| formula | space group | experiment | functional | cell volume per atom [Å^3/atom] |
|---|---|---|---|---|
| V-Fe compound VFe | #166 | VFe (Pm-3m): volume 12.32 Å³/atom (diffraction) | PET-OMat-S (machine-learned potential) | 12 |